First-principles data

Calculations on a freestanding sheet of MoTe₂ (biaxially strained in plane by -1%) with DFT (LDA) yield a CBM effective mass of 0.60 mₑ. Calculations on Mg₂Co₃O₅ (Imm2, orthorhombic) with DFT (PBEsol) yield an electronic DOS in a window of about ±0.2 eV centered on the Fermi energy of 0.587 states/eV per atom, a spin polarization near the Fermi level of -80.11 % and a maximum site-projected spin moment of 2.532 Bohr magnetons. With DFT (r2SCAN), we obtain for MoAl₅ (P6₃22, hexagonal) a ΔHf of -0.28 eV per atom. With MS2, we obtain for InAl₂GaPAs₃ (Pm, monoclinic) (remark: doubtful) a CBM effective mass of 0.31 mₑ. Calculations on Pd3Au3Sn2 (Pmm2) with SCAN yield an electronic DOS in a window of about ±0.2 eV centered on the Fermi energy of 0.373 states/eV per atom. Calculations on HfZrSnS₆ (P3m1, trigonal) with DFT (PBE) yield an a-axis lattice constant of 4.474 Å, a lattice constant c of 11.33 Å, a mass density of 4.910 g/cm^3 and a mean nearest-neighbour (NN) spacing of 2.638 Å. When unstrained ZnO (P63mc) is measured, the band gap is 3.4 eV. Calculations on wurtzite ZnO (P63mc) (-0.75% biaxial strain in the (0001) plane) with HSE06@PBE yield a calculated smallest valence-to-conduction band gap at the same k-point of 2.577 eV. With r2SCAN+SOC, we obtain for LuTe (P6₃/mmc, hexagonal) (remark: doubtful: it includes the strain energy of another functional's geometry) an energy relative to the rock-salt phase of -42.54 meV atom⁻¹. With DFT (PBEsol), we obtain for Ba₂PbZr₃O₉ (P4/mmm, tetragonal) (at 5 GPa) an a-axis lattice constant of 4.129 Å, a lattice constant c of 12.38 Å, a mass density of 7.077 g/cm^3, a mean nearest-neighbour (NN) spacing of 2.231 Å, a distance from zirconium to the closest atom in its first coordination shell of 2.041 Å and a maximum distance from Zr to its first-shell neighbors of 2.076 Å. Calculations on YIn2N3 (Immm) (+1.6% biaxial strain in the (001) plane) with HSE06@PBE yield a calculated Eg of 1.00 eV. With AM05, we obtain for a freestanding sheet of GaSe (biaxially strained in plane by -1.2%) a ΔE vs. the undeformed cell of 2.446 meV atom⁻¹ and an avg. in-plane σ2D (tension > 0) of -1.086 N/m. Calculations on Mg3SSeTe (Imm2) with MACE-MPA-0 (machine-learned potential) yield a ΔHf of -1.17 eV per atom.